{"compound": "O6ReSr2Zn", "space_group": "Fm-3m, #225", "method": "SevenNet-l3i5 (machine-learned potential)", "average volume per atom [Å³/atom]": 13, "experiment": "O6ReSr2Zn (I4/m): volume 12.46 Å³/atom (diffraction)"}